Computed values

- Cd1 Mg4 O6 Zn1 in C2: DFT-HSE06 formation energy -2.26 eV per atom
- Ge2 Mo1 Si4 Ta2 in C2: PET-OMat-S (machine-learned potential) volume 14.9 Å³ per atom
- C8H8OSe2 in P-1: DD-r2SCANH theoretical smallest direct gap 3.744 eV
- Ag4 O1 S1 Sn2 Te6 Zn2 in Cm: DFT-r2SCAN formation energy -0.33 eV per atom
- In5 Ir2 in C2/c: DFT-PBEsol volume 20.2 Å³ per atom
- Co1 Cu4 Nb1 in F-43m, +1.5% biaxial strain in the (001) plane: DFT-HSE06 energy relative to the unstrained cell 5.246 meV/atom, mean in-plane stress, positive in tension 4.410 GPa
- Al4 Ca2 Li1 Zn3 in P-4m2: MACE-MPA-0 (machine-learned potential) lowest optical phonon at the zone centre (negative if imaginary) 76.02 cm⁻¹
- Be1 Cd1 O2 in I-42d: TM volume 10.4 Å³ per atom
- Al2 Co1 Cu3 Hf2 in P3m1, -0.8% uniaxial strain along [11-20]: GAM volume 15.1 Å³ per atom
- Y2 Zn17 in R-3m: optB86b-vdW volume 15.6 Å³ per atom; vs experiment: volume = 16.07 Å³/atom (diffraction)
- Mo1 O6 Y2 in Ccce: DFT-PBEsol (remark: doubtful) electron effective mass 2.45 electron masses
- C1 In2 Pb1 in P63/mmc: PET-OMAD-S (machine-learned potential) elastic constant C44 13.02 GPa, Poisson's ratio (Hill average) 0.320, longitudinal speed of sound in a polycrystal 3.270 km/s, transverse speed of sound in a polycrystal 1.683 km/s, elastic Debye temperature 204.5 K
- As2 Ba1 Mn1 O2 Sr1 Zn2 in I4mm, +0.5% biaxial strain in the (001) plane: BEEF-vdW (remark: doubtful: the average over energy may be far from the value at the Fermi level itself, and can even change the other way) density of states within about 0.2 eV of the Fermi level 0.183 states/eV per atom, spin polarisation near the Fermi level -49.99 %
- La2 Lu1 Sn2 in Immm, on the lattice of La2ScSn2: DFT-r2SCAN density of states within about 0.2 eV of the Fermi level 0.802 states/eV per atom, shear modulus (Hill average) 39.09 GPa, Young's modulus (Hill average) 97.79 GPa, Poisson's ratio (Hill average) 0.251, longitudinal speed of sound in a polycrystal 3.972 km/s, transverse speed of sound in a polycrystal 2.291 km/s
- Ge3 Si5 W4 in Cm, +2.4% biaxial strain in the (010) plane: PET-MAD-S 1.6 (machine-learned potential) volume 14.5 Å³ per atom
- HfV3Co4Si4 in Pm: PET-OMat-S (machine-learned potential) formation energy -0.64 eV per atom
- Ba3In2O6 in I4/mmm, -2.4% biaxial strain in the (001) plane: DFT-r2SCAN lattice constant a 4.106 Å, lattice constant c 22.06 Å, density 6.585 g/cm³, mean distance to the nearest neighbour 2.250 Å, shortest distance from O to its first shell of neighbours 2.099 Å, longest distance from O to its first shell of neighbours 2.103 Å; vs experiment: unstrained Ba3In2O6 (I4/mmm): a = 4.187, c = 21.704 Å (diffraction)
- CsRbSnF6 in P312: DFT-PBEsol electron effective mass 0.72 electron masses
- Co3 Pb1 Zn2 in P-3m1: optPBE-vdW volume 13.7 Å³ per atom
- O3 Pb1 Rh1 in P63/mmc: DFT-HSE06 volume 13.3 Å³ per atom
- Al1 Co4 Pt4 in I4/mmm: DFT (LDA) orbital moment of the most magnetic element 0.060 μB, Poisson's ratio (Hill average) 0.302, longitudinal speed of sound in a polycrystal 4.965 km/s, transverse speed of sound in a polycrystal 2.643 km/s, elastic Debye temperature 378.1 K
- Cu1 Ni1 Y1 in Pmma, +2% biaxial strain in the (100) plane, other dimensions held: DFT-HSE06 density of states within about 0.2 eV of the Fermi level 0.465 states/eV per atom, energy relative to the unstrained cell 7.785 meV/atom, mean in-plane stress, positive in tension 3.308 GPa
- Hg3 S2 Te2 Zn1 in P3m1: Stillinger-Weber (force field) volume 27.8 Å³ per atom
- HfZrTi2Pd2 in P4mm: DFT-PBEsol density of states within about 0.4 eV of the Fermi level 0.765 states/eV per atom, energy relative to the I4/mmm order with 100% unlike pairs -2.922 meV/atom
- Si4 Ti1 V2 Zr1 in Pm: PET-OMAD-S (machine-learned potential) shear modulus (Hill average) 98.12 GPa, Young's modulus (Hill average) 243.5 GPa, Poisson's ratio (Hill average) 0.241, longitudinal speed of sound in a polycrystal 7.511 km/s, transverse speed of sound in a polycrystal 4.389 km/s, elastic Debye temperature 595.7 K
- Al3 Co4 Cu1 in P4mm: DFT-PBEsol density of states within about 0.2 eV of the Fermi level 0.764 states/eV per atom, spin polarisation near the Fermi level -51.02 %, largest spin moment on one atom 1.816 μB
- F2 H4 K3 Rb3 in C2: BLYP+D3 volume 23.7 Å³ per atom
- Hf1 N2 O1 Zr1 in I4mm: DFT-PBEsol volume 17.4 Å³ per atom
- WHf3S4Se4 in R3m: SevenNet-l3i5 (machine-learned potential) volume 23.6 Å³ per atom
- Ag1 C2 K1 N2 in R-3m: DFT-PBEsol theoretical smallest direct gap 3.451 eV
- As1 Hf1 Sb1 Ti1 in P63mc: PET-MAD-S 1.6 (machine-learned potential) volume 21.1 Å³ per atom
- Rh3Ni3Ru2Al8 in P4/mmm, +1% biaxial strain in the (001) plane: r2SCAN+SOC volume 12.9 Å³ per atom